DFT results

NiPtTe10 (nickel platinum telluride) in C2/m | DFT (r2SCAN) | formation energy per atom -0.11 eV/atom
Pd-Au compound Pd2Au in I4/mmm, Cd replacing Au, substituted fraction x = 1/9 | PET-OMat-S (machine-learned potential) | substitution energy E_sub -0.89 eV
L12 Pt3Pb in Pm-3m | DFT (r2SCAN) | D(E) averaged from about 0.4 eV below to about 0.4 eV above EF 0.316 states/eV per atom | isotropic shear modulus μ (Hill approximation) 48.28 GPa | Hill-averaged Young's modulus 133.7 GPa | C11 239.7 GPa | C12 168.4 GPa | C44 59.18 GPa
Ru-Pt-Ni-Al compound Ru2PtNiAl4 in P4/mmm, Li replacing Ni, substituted fraction x = 1/4 | DFT (PBEsol) | substitution energy E_sub 0.94 eV
NaMnCl3 in R-3, (10-11) surface, 10.8 Å film | hybrid DFT (HSE06) | conduction band minimum below the vacuum level 2.08 eV
Ca2PdNiAs4 (calcium palladium nickel arsenide) in Pm | vdW-DF3-opt2 | D(E) averaged from about 0.4 eV below to about 0.4 eV above EF 0.386 states/eV per atom
HfTi3Ga2 in Pmc21, neutral Ti interstitial, 24-atom cell | DFT (PBEsol) | D(E) averaged from about 0.4 eV below to about 0.4 eV above EF 1.092 states/eV per atom
Ta4CoAl in P4/mcc, neutral Co-on-Al antisite, 24-atom cell | DFT (r2SCAN) | D(E) averaged from about 0.4 eV below to about 0.4 eV above EF 0.859 states/eV per atom
RbK2P (rubidium potassium phosphide) in Fm-3m, (110) face, 8.4-Å-thick slab | r²SCAN+SOC | conduction band minimum below the vacuum level 2.18 eV
La2PdCuGe2 in P-6m2 | WC | D(E) averaged from about 0.4 eV below to about 0.4 eV above EF 0.689 states/eV per atom
Co2FeSi (cobalt iron silicide) in Fm-3m | OFR2 | total magnetic moment per atom 1.42 μB/atom; vs lab value: saturation moment per atom = 1.492 μB (L2_1 Heusler, 5 K, SQUID magnetometry)
SnSi11 (tin silicide) in P31m, neutral Si self-interstitial, supercell size: 36 atoms, chemical potential limit: Sn-rich | DFT (r2SCAN) (remark: doubtful) | formation enthalpy 3.47 eV
rhodium sesquioxide(II), (100) face, 3.6-Å-thick slab | r²SCAN+SOC | conduction band minimum below the vacuum level 4.07 eV
LaBiIn2O6 (lanthanum bismuth indium oxide) in Pmn21 | WC (remark: doubtful: it includes the strain energy of another functional's geometry) | formation energy per atom -2.00 eV/atom
Cd4SeTe3 in Pm, neutral Cd-on-Te antisite (site 3 of 6), 32-atom supercell, referenced to the pure elements | PET-OMat-S (machine-learned potential) | formation enthalpy 2.55 eV
La-Pt-Pd-In compound LaPtPdIn, (10-10) film, ca. 8 Å thick, outermost lanthanum exchanged for yttrium | DFT (PBEsol) | calculated band gap 0.00 eV